Calculated properties

1. Ga [Cmce], -1% biaxial strain in the (100) plane: PBE (remark: doubtful: the k-mesh, or the interpolation on it, may be too coarse) V/N 20.1 Å³/atom [expt.: unstrained Ga (Cmce): volume 19.47 Å³/atom (diffraction)]
2. RuTiPb<sub>2</sub>O<sub>6</sub> [Pmm2]: PBEsol+U density of states within about 0.2 eV of the Fermi energy 0.383 states/eV per atom, spin polarization near the Fermi level 21.40 %, highest spin moment of any atom 0.547 Bohr magnetons